First-principles data

As measured, BaNiN (Pnma) has a volume of 19.89 Å³/atom (diffraction). When tetragonal BaNiN (P42/mmc) is calculated with r2SCAN, the mean atomic volume is 19 Å3/atom. When tetragonal Na2Ba2Po2O (I4/mmm) is calculated with r2SCAN, the mean atomic volume is 32 Å3/atom. We ran r2SCAN on tetragonal lithium tetrafluoroaluminate (P4/mmm) and found that its mean atomic volume is 15 Å3/atom. We ran r2SCAN on tetragonal LaPt3B (P4mm) and found that its mean atomic volume is 17 Å3/atom. When Er2AlGe2 (P4/mbm) is calculated with r2SCAN, the mean atomic volume is 20 Å3/atom. We ran PBEsol on CaScIr5P2 (P4/mmm) and found that its mean atomic volume is 15 Å3/atom. We ran r²SCAN+rVV10 on InSnPS (P3m1) and found that its mean atomic volume is 27 Å3/atom. When CsRbGeF4 (Pnma) is calculated with r²SCAN+rVV10, the mean atomic volume is 21 Å3/atom. When orthorhombic NaLiAg2Te2 (Pmn21) is calculated with r²SCAN+rVV10, the mean atomic volume is 24 Å3/atom. We ran HSE06 on hexagonal ScGa3O3N2 (P63/mmc) and found that its mean atomic volume is 11 Å3/atom. We ran HSE06 on orthorhombic TlCuZrSe3 (Cmcm) and found that its mean atomic volume is 24 Å3/atom. When rhombohedral Li7Ba2Au (R-3m) is calculated with r²SCAN+rVV10, the mean atomic volume is 28 Å3/atom.